{"compound": "monoclinic Hf₂VS₂Se₄", "space_group": "Cm, No. 8", "system": "under biaxial strain of +1% in the (001) plane", "method": "rev-vdW-DF2", "volume [Å³/atom]": 22}
{"compound": "rock-salt BaS", "space_group": "Fm3̄m, No. 225", "system": "under biaxial strain of +0.8% in the (111) plane", "method": "mBEEF", "volume [Å³/atom]": 34, "lab value": "unstrained BaS (Fm-3m): volume = 32.58 Å³/atom (diffraction)"}
{"compound": "trigonal MgPb₃Sn₂Te₆", "space_group": "P3m1, No. 156", "method": "vdW-DF2", "energy of formation [eV/atom]": -0.5}
{"compound": "Cu3AgZn", "space_group": "C2/c", "method": "PET-OMat-S (machine-learned potential)", "lowest optical phonon at the zone centre (negative if imaginary) [cm⁻¹]": 50.85}